DFT results

r2SCAN run on Ca2Ta2O7 (calcium pyrotantalate) (Fd-3m, #227), at 5 GPa finished: lattice constant a = 10.33 Å, density = 6.674 g/cm³, mean distance to the nearest neighbour = 2.037 Å, shortest distance from Ca to its first shell of neighbours = 2.237 Å, longest distance from Ca to its first shell of neighbours = 2.237 Å, change in volume = -2.857 %; vs experiment: Ca2Ta2O7 (pyrochlore, Fd-3m) at ambient pressure: a = 10.42 Å
DD-r2SCANH+SOC run on Al2GaAsP2 (I-4m2, #119) finished: computed band gap = 2.36 eV
r2SCAN run on manganese indium germanide Mn2InGe (P4/mmm, #123) (remark: doubtful: it relaxed to a cell whose proportions differ from the given one's by over 8%; without LO-TO splitting) finished: highest zone-center phonon = 194 cm⁻¹
GFN1-xTB (tight binding) run on GeSi7 (P-4m2), -3% uniaxial strain along [001] finished: energy relative to the unstrained cell = 5.244 meV/atom, uniaxial stress, positive in tension = -2.437 GPa
r2SCAN run on BeMgGe2As4 (I-42m) finished: lattice constant a = 5.625 Å, lattice constant c = 11.16 Å, density = 4.499 g/cm³, mean distance to the nearest neighbour = 2.344 Å
rev-vdW-DF2 run on hafnium tantalum tungsten carbide Hf2TaWC4 (I4/mmm, #139) finished: density of states within about 0.2 eV of the Fermi level = 0.279 states/eV per atom
r2SCAN run on CoNi3Cu2Sn2 intermetallic (Fmmm, #69) finished: density of states within about 0.4 eV of the Fermi level = 0.494 states/eV per atom, highest zone-centre vibration of the computed cell = 266.9 cm⁻¹, energy of mixing from Ni2CuSn and Co2CuSn in the P4/mmm structure = 16.50 meV/atom
MACE-MPA-0 (machine-learned potential) run on Ba2SiO4 (Fddd) finished: volume = 18.2 Å³ per atom; vs experiment: Ba2SiO4 (Pnma): volume = 15.84 Å³/atom (diffraction)